{"formula": "Ga2In2SSe3", "sg": "P3m1, #156", "case": "+1% biaxial strain parallel to (0001)", "xc": "PBE+D3(BJ)", "average electron effective mass [mₑ]": 0.10}
{"formula": "W2ZnMgO8", "sg": "P2, #3", "xc": "PBE", "polycrystalline shear wave velocity [km/s]": 2.740, "θ_D^el [K]": 406.5}
{"formula": "SnSi3O8", "sg": "Fmm2, #42", "case": "pressurized to 2 GPa", "xc": "SevenNet-l3i5 (machine-learned potential)", "volume per atom [Å3/atom]": 19.9}
{"formula": "MnCl2", "sg": "C2/m, #12", "case": "-1% biaxial strain parallel to (001)", "xc": "rev-vdW-DF2", "magnetization M [Bohr magnetons per atom]": 0.00}
{"formula": "AlGaAg2O4", "sg": "P-3m1, #164", "xc": "PBEsol", "shear modulus (VRH average) [GPa]": 55.71, "polycrystalline Young's modulus (Hill) [GPa]": 150.0, "elastic stiffness constant C11 [GPa]": 269.9, "elastic stiffness constant C12 [GPa]": 88.19, "elastic stiffness constant C13 [GPa]": 80.04}
{"formula": "antifluorite Mg2Sn", "sg": "Fm-3m", "case": "at 2 GPa", "xc": "r²SCAN", "volume per atom [Å3/atom]": 24.6, "observed": "Mg2Sn (Fm-3m) at ambient pressure: volume 25.80 Å³/atom (diffraction)"}
{"formula": "TiZrHfS6", "sg": "R3, #146", "case": "lattice fixed to that of HfZrTiSe6", "xc": "PBE+D3(BJ)", "theoretical bandgap [eV]": 0.72}
{"formula": "Zn2CdCuO4", "sg": "Amm2, #38", "xc": "PBE", "ΔH_f [eV per atom]": -0.99}
{"formula": "HfTiRu2O8", "sg": "P2/m", "xc": "PBE", "volume per atom [Å3/atom]": 11.3}
{"formula": "W3ZrSi4", "sg": "Pmm2, #25", "xc": "r²SCAN", "remark": "doubtful: it includes the strain energy of another functional's geometry", "ΔH_f [eV per atom]": -0.07}
{"formula": "Cs3TaNb2O9", "sg": "Cm", "case": "on the lattice of Rb3TaNb2O9", "xc": "PBEsol", "theoretical bandgap [eV]": 2.16}
{"formula": "Pb2GeSe3", "sg": "P-3m1, #164", "case": "+0.5% biaxial strain parallel to (10-10)", "xc": "MACE-MPA-0 (machine-learned potential)", "E(ε) − E(0) [meV atom⁻¹]": 0.303, "average in-plane stress (tensile positive) [GPa]": 0.356}
{"formula": "wurtzite AlSb", "sg": "P63mc", "case": "+1% biaxial strain in the (11-20) plane", "xc": "WC", "theoretical bandgap [eV]": 0.99, "observed": "unstrained AlSb (F-43m): band gap 1.62 eV (300 K)"}
{"formula": "Lu2O3", "sg": "R-3, #148", "xc": "r2SCAN+D3(BJ)", "theoretical min. direct gap [eV]": 4.324, "observed": "Lu2O3 (Ia-3): band gap 5.5 eV"}
{"formula": "Zn2CdMgS4", "sg": "P3m1, #156", "xc": "mBJ", "theoretical min. direct gap [eV]": 3.191}
{"formula": "MoTaSe3Te", "case": "2D slab", "xc": "LDA", "electronic DOS in a window of about ±0.2 eV centered on the Fermi energy [states/eV per atom]": 0.570}
{"formula": "IrNi3Si8", "sg": "P4/mmm", "xc": "MACE-MPA-0 (machine-learned potential)", "remark": "without LO-TO splitting", "highest phonon wavenumber at q = 0 (without LO–TO splitting) [cm-1]": 338}
{"formula": "GaN", "sg": "P-6m2, #187", "xc": "WC", "remark": "doubtful: it includes the strain energy of another functional's geometry", "ΔH_f [eV per atom]": 0.35, "observed": "GaN (P63mc): formation enthalpy -37.7 kcal/mol (standard heat of formation extracted from N2 equilibrium pressure curve, equilibrium N2 pressure)"}
{"formula": "YLa5O9", "sg": "R3, #146", "xc": "r²SCAN", "remark": "doubtful: it includes the strain energy of another functional's geometry", "ΔH_f [eV per atom]": -3.77}
{"formula": "PtCoFe", "sg": "C2/m, #12", "case": "+1% biaxial strain parallel to (100)", "xc": "rSCAN", "electronic DOS in a window of about ±0.2 eV centered on the Fermi energy [states/eV per atom]": 0.771, "near-E_F spin polarization [%]": -65.10, "highest spin magnetic moment among all atomic sites [μ_B]": 3.045}
{"formula": "zinc-blende HgSe", "sg": "F-43m", "case": "at 2 GPa", "xc": "PBE+D3", "volume per atom [Å3/atom]": 28.7, "observed": "HgSe (F-43m) at ambient pressure: volume 28.07 Å³/atom (diffraction)"}
{"formula": "MoTe2", "case": "2D slab, uniaxial strain ε_yy = -1%, y in-plane and ⊥ shortest lattice vector", "xc": "PBE", "remark": "doubtful", "electronic DOS in a window of about ±0.2 eV centered on the Fermi energy [states/eV per atom]": 0.173}
{"formula": "NbZrPb2O6", "sg": "Pmm2, #25", "xc": "r²SCAN", "electronic DOS in a window of about ±0.2 eV centered on the Fermi energy [states/eV per atom]": 0.263}
{"formula": "FeS", "sg": "P63/mmc, #194", "xc": "revTPSS", "electronic DOS in a window of about ±0.2 eV centered on the Fermi energy [states/eV per atom]": 0.884, "mean Fermi velocity ⟨v_F⟩ [10⁵ m/s]": 2.849}
{"formula": "α-Ga2O3", "sg": "R-3c, #167", "xc": "HSE06@PBE", "theoretical bandgap [eV]": 4.41, "observed": "band gap 5.1 eV (α, corundum)"}
{"formula": "CdZnS2", "sg": "P-4m2", "xc": "PBEsol", "cell length a [angstrom]": 3.932, "c-axis length [angstrom]": 5.657, "theoretical density [g/cc]": 4.592, "average nearest-neighbor distance ⟨d_NN⟩ [angstrom]": 2.382, "shortest Cd–X distance (X in the first shell) [angstrom]": 2.510, "maximum first-shell bond length around cadmium [angstrom]": 2.510}
{"formula": "NiCo3RuSi10", "sg": "Imm2, #44", "case": "+2% biaxial strain parallel to (001)", "xc": "r²SCAN", "cell length a [angstrom]": 3.852, "cell length b [angstrom]": 5.554, "c-axis length [angstrom]": 18.59, "theoretical density [g/cc]": 5.154, "average nearest-neighbor distance ⟨d_NN⟩ [angstrom]": 2.315, "shortest Co–X distance (X in the first shell) [angstrom]": 2.297}
{"formula": "Ru4Mn2MoZr", "sg": "R-3m, #166", "case": "+0.75% biaxial strain parallel to (0001)", "xc": "PBEsol", "strain perpendicular to the (0001) plane [%]": -0.565}
{"formula": "V2Zr2HfN5", "sg": "R-3m, #166", "xc": "PBE", "theoretical bandgap [eV]": 0.00}
{"formula": "FeRbBr4", "sg": "P4/mmm, #123", "xc": "WC", "magnetization M [Bohr magnetons per atom]": 0.00}
{"formula": "Pd2RhIr", "sg": "C2/m, #12", "case": "uniaxial [001] strain of -2%", "xc": "LDA", "electronic DOS in a window of about ±0.2 eV centered on the Fermi energy [states/eV per atom]": 1.437, "mean Fermi velocity ⟨v_F⟩ [10⁵ m/s]": 3.456}
{"formula": "Ga4PAsSb2", "sg": "Cm, #8", "case": "(001)-plane biaxial strain: +1.6%, cell clamped out of plane", "xc": "HSE06", "theoretical bandgap [eV]": 0.86}